First-principles data

Calculations on Y3NiAlS7 in P63 (spins alternating (0001) planes) with GGA-PBEsol yield a largest on-site spin moment of 1.092 μB.
Calculations on a sheet of Hf2VS4Se2 with GGA-PBE yield a vacuum work function of 5.77 eV.
With PBE0@PBE, we obtain for Bi1 Ga2 In1 O6 in R3 a theoretical Eg^dir of 4.301 eV.
Calculations on Co1 Ni1 Pt2 in P3m1 (+3% equibiaxial strain in (0001)) with GGA-PBEsol yield a N(E) within ~0.2 eV of EF of 1.169 states/eV per atom, a Fermi-surface average of vF of 2.990 10⁵ m/s, a near-EF spin polarization of -63.37 %, a largest on-site spin moment of 1.953 μB, an energy relative to the unstrained structure of 29.56 meV per atom and an average in-plane stress (tensile positive) of 11.12 GPa.
Calculations on O6 Sn1 Sr2 Zr1 in I4/m (at 6 gigapascals) with rigid-ion Morse (force field) yield an atomic volume of 13.3 Å3/atom.
Calculations on Au7 Pd1 in Cmmm with EAM (force field) yield a B0 of 171 GPa.
Calculations on ordered W₀.₅Mo₀.₅S₂ in P6̄m2 (-3% equibiaxial strain in (0001)) with GFN1-xTB (tight binding) (remark: doubtful: it relaxed to a cell whose proportions differ from the given one's by over 8%) yield a theoretical Eg^dir of 1.533 eV. Experiment gives unstrained W0.5Mo0.5S2 (alloy, P63/mmc) a smallest direct gap of 1.86 eV (300 K, A exciton transition energy, exciton binding not added).
Calculations on C1 Se6 Sn2 in C222 with GGA-PBEsol yield a formation enthalpy of 0.30 eV atom⁻¹.
Calculations on C5 Si3 Ti2 in R3m ([11̄00] axis strained uniaxially by +1.6%) with GGA-PBEsol yield a theoretical Eg of 0.92 eV.
Calculations on As1 Li2 O12 Sb1 Sr6 in R3̄ (-1.6% equibiaxial strain in (112̄0)) with r²SCAN yield an atomic volume of 13.3 Å3/atom.
Calculations on a sheet of SiP with r²SCAN+D3(BJ) yield an electron affinity (EA) of 3.85 eV.
Calculations on a 2D sheet of Cl2 Pb1 (uniaxial ε = +1% along the shortest lattice translation) with GGA-PBEsol yield an energy relative to the unstrained structure of 0.144 meV per atom and an in-plane uniaxial stress (+ tensile, − compressive) of 0.093 N/m.
Calculations on Br2 K1 P1 Ti1 in P6̄m2 (in the KHfPBr₂ lattice) with PET-MAD-S 1.6 (machine-learned potential) yield a B0 of 28 GPa.
With GGA-PBE, we obtain for K1 Nb2 O6 Y1 in P4/mmm an atomic volume of 13.0 Å3/atom.
Calculations on Cs2AgBiF6 in Fm-3m with GGA-PBEsol (remark: without LO-TO splitting) yield a highest-frequency Γ mode without LO–TO splitting of 446 cm⁻¹.
With r²SCAN, we obtain for rock-salt HfC in Fm-3m a formation enthalpy of -1.14 eV atom⁻¹. In the lab, HfC (Fm-3m) shows a formation enthalpy of -1.19 eV/atom (cubic face-centered).
With MACE-MPA-0 (machine-learned potential), we obtain for Ni1 Si4 Ti3 in Pm ([001] axis strained uniaxially by -0.75%) an energy relative to the unstrained structure of 0.236 meV per atom and an axial stress under uniaxial loading (tensile positive) of -0.713 GPa.
With LDA, we obtain for Hf1 Nb1 S6 Zr1 in P3m1 (-2.4% equibiaxial strain in (0001)) a N(E) within ~0.2 eV of EF of 0.289 states/eV per atom.
Calculations on SrAl2Si2 in P-3m1 with RPBE yield a formation enthalpy of -0.33 eV atom⁻¹.
With GGA-PBE, we obtain for Al6 Co2 Tm3 in Pmmn an a of 5.456 Å, a b of 9.020 Å and a cell parameter along the c axis of 8.089 Å.
Calculations on In5 Zn1 in R32 (+1% biaxial strain parallel to (0001), zero out-of-plane strain) with r²SCAN yield an average distance from each atom to its closest neighbor of 3.265 Å, a minimum first-shell coordination distance d_min of In of 3.246 Å and a maximum distance from In to its first-shell neighbors of 3.360 Å.
Calculations on La1 Zn2 in P6/mmm with r²SCAN yield a formation enthalpy of -0.37 eV atom⁻¹. Experiment gives La1 Zn2 (Imma) a formation enthalpy of -101 kJ/mol (give or take 0.061, at 298 K, by solution calorimetry in tin).
Calculations on ordered Sc₀.₅In₀.₅N in P4/mmm ([110] axis strained uniaxially by +1%) with r²SCAN yield a ⟨ε⊥⟩ of -0.275 %.
With r²SCAN, we obtain for a 2D sheet of ordered Zn₀.₇₅Cd₀.₂₅Br₂ a valence band maximum below the vacuum level of 7.42 eV.
With GGA-PBEsol, we obtain for C5 Ge1 in P3m1 (+1.2% equibiaxial strain in (0001)) an εs of 8.3.
With LDA, we obtain for Be1 Cl2 in P3̄m1 a B0 of 35 GPa.
Calculations on C2 Si3 in Imm2 (at 20 gigapascals) with RPBE yield a N(E) within ~0.2 eV of EF of 0.160 states/eV per atom.
With GGA-PBE, we obtain for Pd2InSb in Pmma (+1% biaxial strain in the (010) plane) a maximum distance from Sb to its first-shell neighbors of 2.786 Å and a perpendicular strain ε⊥ along the (010) normal of -1.311 %.
Calculations on MnFe2Pt4Co5 in Pmmm with SevenNet-l3i5 (machine-learned potential) yield a B0 of 212 GPa.
Calculations on K2NiF4-type Sr₂ZrO₄ with GGA-PBEsol yield an atomic volume of 15.2 Å3/atom.
With GGA-PBE, we obtain for Br2 Cl1 Li1 Na2 in P3m1 (-2% equibiaxial strain in (0001)) an energy relative to the unstrained structure of 2.802 meV per atom and an average in-plane stress (tensile positive) of -0.922 GPa.
With GGA-PBEsol, we obtain for HfNb2CrC4 in R3m an atomic volume of 10.6 Å3/atom.